rhombohedral ScGe2BiSe5 (R3m) by r2SCAN+rVV10 -> volume 25.4 Å^3/atom
tetragonal zinc indium selenide (P-42m) by PET-OMat-S (machine-learned potential) -> volume 28.4 Å^3/atom [lab value: ZnIn2Se4 (I-4): volume = 26.60 Å³/atom (diffraction)]
orthorhombic V4MoSi3 (Cmmm), at 2 GPa by DFT (PBEsol) -> volume 12.9 Å^3/atom
orthorhombic CoPtNiSi3 (Pmm2), +1% biaxial strain in the (100) plane by DFT (PBEsol) -> volume 13.4 Å^3/atom
NbMo2CrN4 (P3m1), P3m1 order with 9% unlike pairs by DFT (PBEsol) -> volume 9.5 Å^3/atom
monoclinic Na2HgSnSSe3 (Cm) by r2SCAN meta-GGA -> volume 27.3 Å^3/atom
hexagonal W2TiO6 (P-6m2) by rVV10 -> volume 11.9 Å^3/atom
trigonal CdHgZnSe3 (P3m1) by MACE-MPA-0 (machine-learned potential) -> volume 28.2 Å^3/atom
monoclinic MnAu3Ga (P21/m), spins ferromagnetic by HSE06 hybrid DFT -> volume 16.9 Å^3/atom
tetragonal PbGeSi4N8 (I-4) by vdW-DF-cx -> volume 11.2 Å^3/atom
Ti5Ga6 (Cmmm) by r2SCAN meta-GGA -> volume 15.8 Å^3/atom
trigonal ordered In0.625Ga0.375Se (P3m1) by r2SCAN+D3(BJ) -> volume 27.7 Å^3/atom